DFT results

## O3 W1 [Pm-3m], +2% (110) biaxial strain, out-of-plane dimension fixed
DFT-PBEsol results
theoretical energy gap: 0.47 eV
observed: unstrained O3 W1 (P21/c): band gap 2.76 eV

## Mg4 O8 Sn1 Ti1 [F-43m], +1.5% shear deformation between [110] and [001]
DFT-PBE results
theoretical energy gap: 3.04 eV

## WMoSe4 [P-6m2]
DFT (LDA) results
theoretical energy gap: 0.77 eV
observed: Mo0.5W0.5Se2 (monolayer, P63/mmc): optical gap 1.65 eV (monolayer, 12 K, photoluminescence)

## Ga2Al2P3As [Pm]
HSE06@PBE results
theoretical energy gap: 2.00 eV

## ordered HgS0.5Se0.5 [P3m1], (0001) in-plane biaxial strain of -2%
r2SCANh results
remark: doubtful: the k-mesh, or the interpolation on it, may be too coarse
theoretical energy gap: 0.25 eV

## Ba1 Hf2 O6 Pb1 [P4/mmm], pressure: 7.5 GPa
DFT-PBE results
theoretical energy gap: 3.61 eV

## Bi1 Fe1 O3 [R3m]
DFT-PBEsol results
theoretical energy gap: 0.71 eV

## Al1 O4 Sb1 [P3121], pressure: 1.5 GPa
HSE06@PBE results
theoretical energy gap: 4.43 eV